DFT results

NbZrSi$_{2}$ (R$\bar{3}$m) by SevenNet-0 (machine-learned potential) (remark: doubtful: it relaxed to a cell whose proportions differ from the given one's by over 8%) => isotropic shear modulus μ (Hill approximation) 36.52 GPa, VRH Young's modulus 101.0 GPa, C$_{11}$ 202.3 GPa, C$_{12}$ 96.42 GPa, C$_{13}$ 135.2 GPa, C$_{33}$ 149.2 GPa
Ta (Im-3m) by DFT-PBEsol => unit cell dimension a 3.280 Å, D$_{calc}$ 17.03 g/cm³, average nearest-neighbour interatomic distance 2.840 Å, Ta–neighbour distance averaged over the 8 closest atoms 2.840 Å [experiment: a = 3.303 Å (bcc, bulk), density 16.4 g/cm³ (298 K)]
Pb$_{3}$Ca (Pm$\bar{3}$m), on the lattice of LaPb3 by DFT-PBE (remark: doubtful) => mean Fermi velocity ⟨v$_{F}$⟩ 4.780 10⁵ m/s
wurtzite MgSe (P6$_{3}$mc) by DFT-PBE => isotropic shear modulus μ (Hill approximation) 15.75 GPa, VRH Young's modulus 42.32 GPa, C$_{11}$ 67.98 GPa, C$_{12}$ 37.28 GPa, C$_{13}$ 31.72 GPa
AlGaInN$_{3}$ (P3m1), -0.8% biaxial strain in the (0001) plane by LAK => strain energy 1.984 meV atom⁻¹, average in-plane stress (σ$_{xx}$ + σ$_{yy}$)/2 (tensile > 0) -2.945 GPa
zinc-blende BeS, -1.5% uniaxial strain along [111] by PET-OMAD-S (machine-learned potential) => lowest ω$_{opt}$(Γ) (< 0 if imaginary) 577.3 cm^-1
B1 CsH by HSE06@PBE => calculated minimum direct band gap 3.171 eV [experiment: band gap 4.4 eV (at zero pressure)]
WNbSi$_{4}$ (P4/mmm) by PET-OMAD-S (machine-learned potential) (remark: without LO-TO splitting) => ω$_{max}$(Γ) 396 cm^-1
rock-salt TaC (Fm$\bar{3}$m), at 5 GPa by DFT-PBEsol => resistivity ρ at 300 K 13.9 micro-ohm cm [experiment: TaC (fcc, Fm-3m) at ambient pressure: resistivity 30 μΩ cm (pyrolytic deposit)]
rhombohedral GeTe by DFT-PBEsol => isotropic shear modulus μ (Hill approximation) 33.24 GPa, VRH Young's modulus 79.79 GPa, C$_{11}$ 106.8 GPa, C$_{12}$ 18.30 GPa, C$_{13}$ 26.15 GPa [experiment: shear modulus 20 GPa (resonant ultrasound spectroscopy at room temperature), Young's modulus 50.9 GPa (resonant ultrasound spectroscopy at room temperature)]
wurtzite ZnS (P63mc), +3% biaxial strain in the (0001) plane, other dimensions held by DFT-PBEsol => orientationally averaged effective hole mass (harmonic average) 0.387 m_e, strain energy 17.39 meV atom⁻¹, average in-plane stress (σ$_{xx}$ + σ$_{yy}$)/2 (tensile > 0) 4.926 GPa [experiment: unstrained ZnS (P63mc): hole mass 0.49 m_e (in the basal plane, top)]
3R-CaSi2 (R-3m), +2.4% uniaxial strain along [11-20], other dimensions held by PET-OMat-S (machine-learned potential) => strain energy 5.010 meV atom⁻¹, uniaxial stress (tension positive) 2.833 GPa
ordered Ge$_{0.25}$Si$_{0.75}$ (P3m1), -1.5% uniaxial strain along [0001] by GFN1-xTB (tight binding) => electron effective mass m* 0.30 m_e
Rh$_{2}$Lu (Fd$\bar{3}$m), on the lattice of LuNi2 by DFT-PBEsol => average nearest-neighbour interatomic distance 2.606 Å, avg. NN distance at the Rh site (6 neighbors) 2.464 Å
ordered Ga$_{0.25}$Al$_{0.75}$N (P$\bar{4}$m2) by PET-OMAD-S (machine-learned potential) => V/N 10.7 Å^3/atom
perovskite TaKO$_{3}$, -1.2% biaxial strain in the (001) plane by DFT-PBEsol => lowest ω$_{opt}$(Γ) (< 0 if imaginary) -85.55 cm^-1
CaAlSiH (P3m1), -2% biaxial strain in the (0001) plane by revPBE+D3(BJ) => V/N 15.8 Å^3/atom
CaAl2Si2-type Cd$_{2}$BaAs$_{2}$ by DFT-PBEsol => calculated minimum direct band gap 0.292 eV [experiment: band gap 0.73 eV (powder, photoluminescence)]
InPS4 (I-4) by PET-OMat-S+D3(BJ) (machine-learned potential) => bulk modulus K 23 GPa
Cu3Au-type Zn$_{3}$Ti by DFT-PBE => average DOS within approximately ±0.2 eV of the Fermi level 0.807 states/eV per atom, mean Fermi velocity ⟨v$_{F}$⟩ 3.553 10⁵ m/s
cubic SrCl$_{2}$ by GW (G0W0@PBEsol) => calculated band gap E$_{g}$ 7.67 eV [experiment: band gap 7.5 eV (Cl K and L2)]
rock-salt ZrN by DFT-PBEsol => D$_{calc}$ 7.399 g/cm³, average nearest-neighbour interatomic distance 2.277 Å, unit cell dimension a 4.554 Å, avg. NN distance at the Zr site (6 neighbors) 2.277 Å [experiment: density 7.32 g/cm³ (cubic, 293 K), a = 4.577 Å (fcc)]
zinc-blende InP (F-43m), -1.5% biaxial strain in the (111) plane by DFT-PBEsol => polycrystalline longitudinal sound velocity 4.885 km/s, speed of sound (shear waves, polycrystal) 2.567 km/s, Debye temperature Θ$_{D}$ from the average sound velocity 293.1 K [experiment: unstrained InP (F-43m): longitudinal speed of sound 4.99 km/s, Debye temperature 425 K (quoted as acoustic-phonon Debye temperature, approximate); unstrained InP (zincblende, F-43m): transverse speed of sound 3.1 km/s (300 K)]
GaN by DFT-PBEsol => C$_{33}$ 384.0 GPa, C$_{44}$ 91.04 GPa, Poisson's ratio (Hill) 0.263, H$_{V}$ (empirical estimate) 16.14 GPa, polycrystalline longitudinal sound velocity 7.376 km/s, speed of sound (shear waves, polycrystal) 4.181 km/s [experiment: C33 398 GPa (single crystal, 300 K), C44 105 GPa (wurtzite), Poisson's ratio 0.183 (298 K), microindentation hardness 10.2 GPa (wurtzite), longitudinal speed of sound 7.799 km/s (single crystal, average of measured single-crystal elastic constants), transverse speed of sound 4.44 km/s (from the single-crystal elastic constants)]